Computed values

At the DFT-r2SCAN level, MnSc2S4 (Imma) shows a largest site-resolved magnetic moment of 4.34 μB, a saturation magnetization of 0.00 T and an E(lowest non-FM order) − E(FM) of -6 meV per magnetic atom. Experiment gives MnSc2S4 (cubic spinel, Fd-3m) an ordered moment of 5.27 μB (single crystal, for Mn, 1.38 K, single-crystal neutron diffraction refinement). According to r²SCAN+rVV10, Bi2GaSnTe6 (P2_1/m) has a total magnetic moment per atom of 0.0 μ_B/atom. According to r²SCAN+rVV10, Hf3MoAs6 (P21/m) has an average volume per atom of 18 Å³/atom. At the r²SCANh level, CsGaTe2 (P6_3mc) shows a total magnetic moment per atom of 0.0 μ_B/atom. At the DFT-r2SCAN level, the (301) surface of Ag2HgZnF4 (I-42m) (remark: perhaps lowered by a distortion) shows a surface energy of 0.1 J/m^2. According to G0W0@HSE06 with spin-orbit coupling, AgHg2GaTe4 (I-42m) has an E_inv (G0W0, negative for inverted bands) of 0.49 eV, an energy margin of the topological classification (G0W0) of 0.49 eV and a lasting inversion energy E_inv at the G_0W_0 level of 0.49 eV. At the DFT-r2SCAN level, CuFeSe2 (I-42d) shows an average volume per atom of 21 Å³/atom. In experiments on CuFeSe2 (P-42c), the volume is 21.12 Å³/atom (diffraction). At the r²SCAN+U level, Ni2TiSiO6 (P2_1/c) (remark: the magnetic order is undecided) shows a total magnetic moment per atom of 0.2 μ_B/atom. At the DFT-HSE06 level, Lu2ZnS4 (Fd-3m) shows a calculated band gap of 1.7 eV. Experimentally, Lu2ZnS4 (olivine type, Pnma) has a band gap of 3.7 eV. According to DFT-r2SCAN, B2S (P-3m1) has an average volume per atom of 10 Å³/atom. At the r²SCAN+DMFT at 600 K with a fixed double counting, paramagnetic level, Li4Co4RuSi (P2/m) (double counting: fixed, bands: r2scan, kelvin: 600) shows a paramagnetic DMFT band gap of 0.0 eV, a largest screened local moment along one axis from paramagnetic DMFT of 0.62 μB and a largest instantaneous local magnetic moment along one axis from DMFT of 1.45 μB. According to G0W0@r²SCAN, Sr2BiFeO6 (C2/m) has a smallest same-spin direct gap from G0W0 on top of r²SCAN of 1.28 eV, a CBM spin splitting (G0W0, r²SCAN starting point) of 0.00 eV, a QP gap E_g from r2SCAN-based G0W0 of 1.28 eV and an exchange splitting of the valence band maximum from G₀W₀ on top of r²SCAN of 0.00 eV. According to DFT-r2SCAN, Si3B10C (Cm) has a calculated min. direct gap of 2.25 eV. According to r²SCAN+DMFT at 600 K with a fixed double counting, CrFeAs2 (Pnnm) (double counting: fixed, bands: r2scan, kelvin: 600) has a proportion of states on the magnetic ions at the poorer edge of the DMFT band gap, defined as 0 if the gap is absent or set by a broad band of 0.00 %. At the DFT-HSE06 level, Na3ZnMn2FeSc3O10 (Cm) shows a calculated band gap of 1.6 eV. At the r²SCAN+rVV10 level, Zr5Bi2As (Pnma) (NM calculation) shows an average volume per atom of 22 Å³/atom. According to r²SCAN+rVV10, CoMn2S3 (I-42d) has an enthalpy of formation of -0.9 eV/atom. According to r²SCAN+rVV10, C5N (R-3c) has a shear modulus μ of 79 GPa and a Young's modulus of 193 GPa. According to DFT-r2SCAN, SrTiO2(TeO3) (P-1) has an enthalpy of formation of -2.5 eV/atom. At the DFT-r2SCAN level, Gd3RuO7 (Cmc2_1) (remark: the magnetic order is undecided) shows a total magnetic moment per atom of 0.6 μ_B/atom. According to r²SCAN+rVV10, Au5SbS4 (R3) has a total magnetic moment per atom of 0.0 μ_B/atom. At the DFT-r2SCAN level, CuSi2 (P-3) shows a total magnetic moment per atom of 0.0 μ_B/atom. At the DFT-HSE06 level, Cs2RuH8 (C2/c) shows a calculated min. direct gap of 4.30 eV. At the DFT-r2SCAN level, Sr3PtTe4 (P-1) shows an average volume per atom of 34 Å³/atom.